Simulation summary

Calculations on Ta2NbN3 (#189) (-1% biaxial strain parallel to (0001)) with DFT-PBE yield a V/N of 10.7 Å³ per atom.
With DFT-PBEsol, we obtain for HfSi5N8 (Pm) (+1.2% biaxial strain in the (001) plane) a V/N of 11.6 Å³ per atom.
With SevenNet-l3i5 (machine-learned potential), we obtain for wurtzite InAs (+2.4% biaxial strain parallel to (11-20)) a V/N of 30.4 Å³ per atom. In experiments on unstrained InAs (F-43m), the volume is 27.79 Å³/atom (diffraction).
Calculations on bcc Fe (#229) with DFT-PBEsol yield a V/N of 10.8 Å³ per atom. In the lab, it shows a volume of 11.78 Å³/atom (298 K, diffraction).
With PBE+D3(BJ), we obtain for CdI2-type HfS2 a V/N of 21.5 Å³ per atom.
With WC, we obtain for LiBeAs (P4/nmm) (+1% uniaxial strain along [100]) a V/N of 14.4 Å³ per atom. When unstrained LiBeAs (P4/nmm) is measured, the volume is 14.57 Å³/atom (diffraction).
Calculations on InCuO (#67) with DFT-PBEsol (remark: doubtful) yield a V/N of 17.0 Å³ per atom.
Calculations on AgAu2N (#123) (+1% biaxial strain parallel to (001)) with SCAN yield a V/N of 19.5 Å³ per atom.
Calculations on HfWO4 (#14) with DFT (LDA) yield a V/N of 11.6 Å³ per atom.
Calculations on NaLaFeTaO6 (F-43m) (at 9 GPa) with DFT-PBEsol (remark: doubtful) yield a V/N of 10.9 Å³ per atom.
With DFT-PBEsol, we obtain for CdMnSeTe (#160) (under uniaxial strain of +1% in the [0001] direction) (remark: not the ground state) a V/N of 29.1 Å³ per atom.
With MACE-MPA-0 (machine-learned potential), we obtain for MnSnNP (#156) a V/N of 16.8 Å³ per atom.
With DFT-PBEsol, we obtain for Co3Ni3Sn4S4 (Cm) (+1.6% biaxial strain in the (001) plane) a V/N of 15.6 Å³ per atom.
With PET-MAD-S 1.6 (machine-learned potential), we obtain for Sc3RuC4 (#71) (-2% biaxial strain parallel to (001)) a V/N of 11.2 Å³ per atom. Experimentally, unstrained Sc3RuC4 (Immm) has a volume of 11.51 Å³/atom (293 K, diffraction).
Calculations on La3ScO6 (#148) (-1.5% biaxial strain parallel to (11-20)) with PET-OMAD-S (machine-learned potential) yield a V/N of 16.0 Å³ per atom.
Calculations on Al2O3 (#160) (under uniaxial strain of +2.4% in the [0001] direction) with PW91 yield a V/N of 9.4 Å³ per atom. In experiments on unstrained Al2O3 (R-3c), the volume is 8.50 Å³/atom (diffraction).
Calculations on NaTaN2 (#166) with DFT-PBEsol yield a V/N of 11.8 Å³ per atom.
Calculations on In3GaAs4 (#38) (at a pressure of 4 GPa) with DFT-PBE yield a V/N of 26.3 Å³ per atom.
With rev-vdW-DF2, we obtain for NiPS3 (#12) a V/N of 18.1 Å³ per atom.
Calculations on HgZn3S4 (#8) with DFT-PBE yield a V/N of 21.8 Å³ per atom.
Calculations on GaAl7As8 (#115) with DFT-PBE yield a V/N of 23.6 Å³ per atom.
Calculations on Hf4C3N (R-3m) (-2.4% biaxial strain in the (11-20) plane) with DFT-PBEsol yield a V/N of 11.6 Å³ per atom.
Calculations on InN with DFT (LDA) yield a V/N of 15.1 Å³ per atom. In the lab, InN (P63mc) shows a volume of 15.39 Å³/atom (diffraction).
Calculations on Ti2Pt2GeSi (#160) (+0.8% biaxial strain parallel to (0001)) with DFT-PBE yield a V/N of 17.7 Å³ per atom.